Calculated properties

Calculations on sulvanite Cu3NbSe4 (space group P-43m) with MS2 yield a lattice parameter a of 5.616 Å. Experimentally, Cu3NbSe4 (P-43m) has a = 5.654 Å (powder). Calculations on zircon-type CeVO4 with r²SCAN0 yield a lattice parameter a of 7.367 Å and a c lattice constant of 6.474 Å. When CeVO4 (I41/amd) is measured, a = 7.354, c = 6.488 Å (wakefieldite). Calculations on Heusler Mn2VAl with DFT (LDA) yield a lattice parameter a of 5.678 Å. In the lab, it shows a = 5.875 Å (L21). With DFT-HSE06, we obtain for monoclinic WO3 (space group P2_1/c) a lattice parameter a of 7.424 Å, a unit cell dimension b of 7.658 Å, a c lattice constant of 10.777 Å and a β of 133.43 °. In the lab, it shows a = 7.297, b = 7.528, c = 7.68 Å (monoclinic, powder, P21/n setting, XRD Rietveld refinement, on the paper's own axes). With DFT-HSE06, we obtain for monoclinic CsCdInTe3 (space group C2/c) a lattice parameter a of 12.741 Å, a unit cell dimension b of 12.741 Å, a c lattice constant of 24.770 Å and a β of 97.42 °. Calculations on orthorhombic Pd2Al (space group Pnma) with BEEF-vdW yield a lattice parameter a of 5.513 Å, a unit cell dimension b of 4.132 Å and a c lattice constant of 7.900 Å. With r²SCAN+D3, we obtain for tiemannite (HgSe) a lattice parameter a of 6.149 Å. When it is measured, a = 6.08 Å (zincblende). With DFT-r2SCAN, we obtain for Th7Rh3 (space group P63mc) a lattice parameter a of 9.999 Å and a c lattice constant of 6.303 Å. Measurements on it find a = 10.031, c = 6.287 Å (D102). Calculations on monoclinic SnGeS3 (space group P2_1/c) with DFT-r2SCAN yield a lattice parameter a of 7.536 Å, a unit cell dimension b of 10.723 Å, a c lattice constant of 6.853 Å and a β of 105.94 °. When it is measured, b = 10.22, c = 6.873 Å (on the paper's own axes). Calculations on PbCu2O2 (space group C2/c) with DFT (LDA) yield a lattice parameter a of 7.955 Å, a unit cell dimension b of 8.052 Å, a c lattice constant of 5.990 Å and a β of 133.35 °. Measurements on it find a = 8.223, b = 8.289, c = 6.015 Å (diffraction, on the paper's own axes). With DFT-HSE06, we obtain for monoclinic Sr2YTaO6 (space group P2_1/c) a lattice parameter a of 5.796 Å, a unit cell dimension b of 5.878 Å, a c lattice constant of 10.057 Å and a β of 125.00 °. With optB88-vdW, we obtain for xenotime TmPO4 a lattice parameter a of 6.832 Å and a c lattice constant of 5.999 Å. When it is measured, a = 6.83, c = 5.98 Å (xenotime, single crystal, single-crystal X-ray diffraction). Calculations on cubic EuF2 (space group Fm-3m) with BEEF-vdW yield a lattice parameter a of 5.956 Å. Experiment gives EuF2 (Fm-3m) a = 5.796 Å (fluorite type). With SCAN, we obtain for tetragonal ZrAl3 a lattice parameter a of 3.994 Å and a c lattice constant of 17.237 Å. Experiment gives it a = 3.999, c = 17.283 Å. Calculations on NiAs-type PtPb with LAK yield a lattice parameter a of 4.494 Å and a c lattice constant of 5.637 Å. In the lab, it shows a = 4.26, c = 5.47 Å (powder X-ray diffraction). Calculations on dolerophanite (Cu2O(SO4)) with HSE06+D3 yield a lattice parameter a of 9.320 Å, a unit cell dimension b of 6.276 Å, a c lattice constant of 7.580 Å and a β of 122.08 °. In experiments on it, a = 9.355, b = 6.312, c = 7.628 Å (monoclinic dolerophanite, C2/m setting, x-ray diffraction, on the paper's own axes).